Simulation summary

Task: estimate the PBEsol result for α-B6O (-4.5% uniaxial strain along [0001]) (remark: doubtful).
Answer: hole conductivity effective mass (directional harmonic mean) 0.497 m₀

Task: estimate the PBE result for C3 Hf4 N3 Zr2 (space group Cm) (+1.2% biaxial strain in the (010) plane).
Answer: mean density of states in a window of roughly ±0.4 eV centred on EF 0.237 states/eV per atom, strain energy per atom 5.774 meV atom⁻¹ and direction-averaged in-plane stress σip (positive for tension) 6.052 GPa

Task: estimate the PBE result for Ge4 Nb1 Ti1 (space group Amm2) (on the lattice of TiNbSi4).
Answer: mean nearest-neighbour (NN) spacing 2.547 Å and mean radius of the first coordination shell around the germanium site 2.610 Å

Task: estimate the PBEsol result for In2 Te5 (space group I4/m) (+1.5% uniaxial strain along [001]) (remark: doubtful).
Answer: static k value 24.5

Q: What does EAM (force field) give for Al3 Co1 Ni1 (space group R3m)?
A: The average volume per atom is 13.1 Å^3/atom.

Task: estimate the PET-OMat-S (machine-learned potential) result for Ag3 Ba2 La1 O7 (space group Pmmm) (remark: without LO-TO splitting).
Answer: highest Γ-point phonon frequency 616 cm^-1

Q: What does r2SCAN give for Fe6 Hf1 Si6 (space group P6/mmm) (remark: not the ground state; doubtful: it includes the strain energy of another functional's geometry)?
A: The ΔHf is -0.35 eV/atom.

Task: estimate the PET-MAD-S 1.6 (machine-learned potential) result for NiAs-type TiAs (space group P6_3/mmc) (+1.6% biaxial strain in the (0001) plane).
Answer: lowest Γ-point phonon frequency excluding acoustic modes (imaginary reported as negative) 185.6 cm^-1

Task: estimate the PBE result for Hf3 O8 Zr1 (space group P-42m) (remark: doubtful).
Answer: hole conductivity effective mass (directional harmonic mean) 1.348 m₀

Q: What does PBEsol give for Mo1 O6 W1 (space group P2_1) (remark: doubtful)?
A: The me* is 0.46 m₀.

Q: What does PBE+U give for Cs1 Fe1 O6 Te2 (space group P6_3mc)?
A: The maximum site-projected spin moment is 4.330 μ_B.

Task: estimate the PBE result for Ba1 Hf2 O6 Pb1 (space group P4/mmm) (remark: doubtful: it includes the strain energy of another functional's geometry).
Answer: ΔHf -3.02 eV/atom

Task: estimate the PBEsol result for diamond-cubic Si (space group Fd-3m) (at 8 GPa).
Answer: G_VRH 62.13 GPa, Young's modulus E in the Hill approximation 160.1 GPa, elastic constant C11 187.5 GPa, elastic constant C12 95.15 GPa and elastic constant C44 75.78 GPa
When Si (Fd-3m) is measured, the shear modulus is 66.6 GPa (isotropic aggregate from single-crystal elastic data). When Si (Fd-3m) at ambient pressure is measured, the C44 is 80.36 GPa. When Si (cubic, Fd-3m) at ambient pressure is measured, the C12 is 64 GPa (single crystal, 298 K). When Si (diamond, Fd-3m) at ambient pressure is measured, the Young's modulus is 169 GPa (298 K, in the (111) plane) and the C11 is 166 GPa (ultrasonic wave propagation).

Q: What does PBE give for As2 Ga3 P1 (space group I-4m2) (remark: without LO-TO splitting)?
A: The highest Γ-point phonon frequency is 336 cm^-1.

Task: estimate the PET-OMat-S (machine-learned potential) result for Ni3 Pd1 Si4 (space group Pm) (+1.5% biaxial strain in the (100) plane).
Answer: average volume per atom 13.0 Å^3/atom

Task: estimate the r2SCAN result for Si3 Ti1 V4 (space group I4/mcm).
Answer: lattice parameter along the a axis 9.508 Å, c-axis length 4.685 Å, density 5.268 g cm⁻³, mean nearest-neighbour (NN) spacing 2.456 Å, minimum first-shell coordination distance d_min of Si 2.343 Å and longest Si–X distance (X = first-shell neighbor) 2.728 Å

Q: What does PBE give for a 2D form of Cl2 N2 Sb1 V1 (-0.8% biaxial strain in its plane)?
A: The electron work function is 5.64 eV.

Task: estimate the PBE result for PdTeSe (space group P21/c) (+1.6% uniaxial strain along [001], other dimensions held).
Answer: mean density of states in a window of roughly ±0.4 eV centred on EF 0.567 states/eV per atom, strain energy per atom 1.755 meV atom⁻¹ and uniaxial stress (tension positive) 1.500 GPa

Q: What does PBE+D3(BJ) give for CdI2-type IrTe2?
A: The average volume per atom is 23.7 Å^3/atom.
Experiment gives IrTe2 (C2) a volume of 23.77 Å³/atom (100 K, diffraction).

Task: estimate the rev-vdW-DF2 result for Mo3 S1 Te7 W1 (space group Pm).
Answer: average volume per atom 24.7 Å^3/atom

Task: estimate the PBE result for Al1 W2 (space group P4_2/mnm).
Answer: mean density of states in a window of roughly ±0.4 eV centred on EF 0.529 states/eV per atom

Task: estimate the PET-OMat-S (machine-learned potential) result for Ga5AlP6 (space group Pm) (+1.5% biaxial strain in the (001) plane).
Answer: average volume per atom 21.4 Å^3/atom

Task: estimate the PBE result for a 2D form of O5 V2 (-1.5% uniaxial strain along a shortest lattice vector).
Answer: strain energy per atom 1.160 meV atom⁻¹ and uniaxial stress (tension positive) -0.813 N/m

Task: estimate the PET-OMat-S (machine-learned potential) result for CoPd3GeSi3 (space group Pm).
Answer: ΔHf -0.48 eV/atom

Task: estimate the PBE0@PBE result for O4 Te1 Zn1 (space group F-43m).
Answer: computed Eg 4.34 eV

Q: What does GW (G₀W₀@PBE) give for Ge2 S1 Se1 (space group Pmn2_1)?
A: The computed Eg is 1.11 eV.
When Ge2 S1 Se1 (alloy, Pnma) is measured, the band gap is 1.28 eV (optical absorption).

Q: What does PBEsol give for Co1 Fe2 Pd1 (space group P4/mmm) (remark: without LO-TO splitting)?
A: The highest Γ-point phonon frequency is 284 cm^-1.

Task: estimate the r2SCAN result for Mo1 Si6 W2 (space group C222) (+1.6% biaxial strain in the (100) plane) (remark: doubtful: so small a gap may close between the k-points).
Answer: computed Eg 0.02 eV

Q: What does rev-vdW-DF2 give for Cu3 Fe3 S1 Se5 (space group P3m1)?
A: The average volume per atom is 19.2 Å^3/atom.

Task: estimate the GLLB-SC result for WMoS3Se (space group P3m1) (at 2 GPa).
Answer: computed Eg 1.00 eV

Task: estimate the PBEsol result for AlB2-type TiB2 (space group P6/mmm) (-1% biaxial strain in the (11-20) plane).
Answer: mean density of states in a window of roughly ±0.2 eV centred on EF 0.120 states/eV per atom, strain energy per atom 3.636 meV atom⁻¹ and direction-averaged in-plane stress σip (positive for tension) -6.901 GPa

Task: estimate the PBE result for Co3 La8 Rh2 (space group Pm-3m).
Answer: maximum site-projected spin moment 0.000 μ_B